First-principles data

SevenNet-l3i5 (machine-learned potential) gives Ni2Pd (space group P-6m2) a bulk modulus of 195 GPa.
DFT-PBE gives hcp iron (space group P63/mmc) (+2.25% biaxial strain in the (10-10) plane) (remark: doubtful) a lattice constant c of 3.973 Å, a density of 8.836 g/cm³, a mean distance to the nearest neighbour of 2.439 Å, a shortest distance from Fe to its first shell of neighbours of 2.439 Å, a longest distance from Fe to its first shell of neighbours of 2.514 Å and a strain normal to the (10-10) plane of -1.272 %. When unstrained Fe (cubic) is measured, the density is 7874 kg/m³, or 7.874 g/cm³ (298 K).
HSE06@PBE gives Ruddlesden-Popper HfSr2O4 (space group I4/mmm) (+0.8% biaxial strain in the (100) plane) a theoretical smallest direct gap of 5.480 eV.
DFT-PBEsol gives L12 PdAu3 (space group Pm-3m) an elastic constant C44 of 46.06 GPa, a Poisson's ratio (Hill average) of 0.417, a longitudinal speed of sound in a polycrystal of 3.569 km/s, a transverse speed of sound in a polycrystal of 1.344 km/s and an elastic Debye temperature of 178.1 K.
HSE06@PBE predicts that ordered CsCdSbSe0.5S2.5 (space group Cm) has a theoretical smallest direct gap of 2.032 eV.
DFT-PBEsol predicts that TaSbO5 (space group I4mm) (at 2.5 GPa) (remark: doubtful) has a hole mass (harmonic mean over directions) of 1.428 m_e.
DFT-r2SCAN predicts that ordered W0.5Mo0.5GeSi (space group Amm2) (+1% biaxial strain in the (001) plane) has a longest distance from Ge to its first shell of neighbours of 2.713 Å and a strain normal to the (001) plane of -0.368 %.
DFT (LDA) gives Mg2SbBr (space group R3m) an energy of formation of -0.66 eV/atom.
DFT-PBE predicts that vacancy-ordered double perovskite rubidium hexabromostannate (space group Fm-3m) (+0.5% biaxial strain in the (110) plane) (remark: without LO-TO splitting) has a top optical phonon of 199 cm-1.
SevenNet-l3i5 (machine-learned potential) predicts that cesium hexachloroplatinate (Cs2PtCl6) (space group Fm-3m) has a volume of 32.6 Å³/atom. In experiments on Cs2PtCl6 (Fm-3m), the volume is 29.35 Å³/atom (diffraction).
SevenNet-l3i5 (machine-learned potential) gives AlPtTa3Nb3 (space group R3) an energy of formation of -0.26 eV/atom.
PBE+D3(BJ) predicts that W2O3S3 (space group Cmm2) (+0.5% uniaxial strain along [010]) has a volume of 22.3 Å³/atom.
DFT (LDA) gives NaLiTa2Se6 (space group Cmmm) a theoretical band gap of 0.00 eV.
PBE+D3(BJ) gives ordered HfSe1.25Te0.75 (space group Cm) (Cm order with 54% unlike pairs) a volume of 26.0 Å³/atom.
DFT-r2SCAN gives Rh3La (space group R-3m) (at 12 GPa) a density of states within about 0.4 eV of the Fermi level of 0.813 states/eV per atom.
DFT-PBE predicts that Ga8FeDy2 (space group P4/mmm) has a volume of 18.3 Å³/atom.
PBEsol+D3(BJ) predicts that Ag2S (space group Fm-3m) (on the lattice of Na2S) (remark: doubtful) has a lowest optical phonon at the zone centre (negative if imaginary) of -77.18 cm⁻¹.
DFT-PBE gives ordered Cd0.375Zn0.625S0.625Se0.375 (space group Cm) (+0.8% uniaxial strain along [010]) a mean electron mass of 0.12 m_e.
DFT-PBE gives Ba2ZnReO6 (space group Fm-3m) a largest spin moment on one atom of 0.733 μB.
DFT-PBE gives Fe2PBi (space group P-6m2) (at 7.5 GPa) a theoretical band gap of 0.00 eV.
DFT-r2SCAN gives PbCdSTe (space group R3m) (remark: without LO-TO splitting) a top optical phonon of 181 cm-1.
MACE-MPA-0 (machine-learned potential) predicts that BiLiTeO6 (space group Imma) has a volume of 16.1 Å³/atom.
PET-MAD-S 1.6 (machine-learned potential) gives BeGeCTe (space group I212121) a shear modulus (Hill average) of 54.29 GPa, a Young's modulus (Hill average) of 136.7 GPa, a Poisson's ratio (Hill average) of 0.259, a longitudinal speed of sound in a polycrystal of 5.519 km/s, a transverse speed of sound in a polycrystal of 3.147 km/s and an elastic Debye temperature of 406.9 K.
SevenNet-0 (machine-learned potential) predicts that a 2D form of ScSbSeTe2 has a lowest optical phonon at the zone centre (negative if imaginary) of 36.00 cm⁻¹.